{"compound": "corundum-type In2O3", "method": "DFT (r2SCAN)", "cell volume per atom [Å³ per atom]": 12.8, "lab value": "volume 12.61 Å³/atom (diffraction)"}
{"compound": "As2S5", "space_group": "Fdd2, No. 43", "method": "DFT (r2SCAN)", "cell volume per atom [Å³ per atom]": 30.3}
{"compound": "ordered Hg0.2Cd0.8Te", "space_group": "R3m, No. 160", "method": "DFT (r2SCAN)", "cell volume per atom [Å³ per atom]": 35.2}
{"compound": "BiAsS3", "space_group": "P2_1/c, No. 14", "method": "HSE06+D3", "cell volume per atom [Å³ per atom]": 22.5}
{"compound": "L12 TaRh3", "method": "revTPSS", "cell volume per atom [Å³ per atom]": 14.2, "lab value": "volume 14.38 Å³/atom (diffraction)"}
{"compound": "K2Zn3O4", "space_group": "C2/c, No. 15", "method": "DFT (r2SCAN)", "cell volume per atom [Å³ per atom]": 14.5}
{"compound": "corundum-type Ti2O3", "method": "DFT (r2SCAN)", "cell volume per atom [Å³ per atom]": 10.3, "lab value": "volume 10.53 Å³/atom (diffraction)"}
{"compound": "Ta3C", "space_group": "R-3m, No. 166", "method": "DFT (r2SCAN)", "cell volume per atom [Å³ per atom]": 15.1}
{"compound": "YbBr2", "space_group": "Fm-3m, No. 225", "method": "DFT (r2SCAN)", "cell volume per atom [Å³ per atom]": 30.1, "lab value": "YbBr2 (Pnnm): volume 33.46 Å³/atom (diffraction)"}
{"compound": "Pb3(BO3)2", "space_group": "C2/m, No. 12", "method": "r2SCAN+rVV10", "cell volume per atom [Å³ per atom]": 14.8}
{"compound": "Ca3N2", "space_group": "Ia-3, No. 206", "method": "r2SCAN+rVV10", "cell volume per atom [Å³ per atom]": 18.4}
{"compound": "TiO2(B)", "space_group": "C2/m, No. 12", "method": "DFT (r2SCAN)", "cell volume per atom [Å³ per atom]": 11.9, "lab value": "TiO2 (P42/mnm): volume 10.39 Å³/atom (300 K, diffraction)"}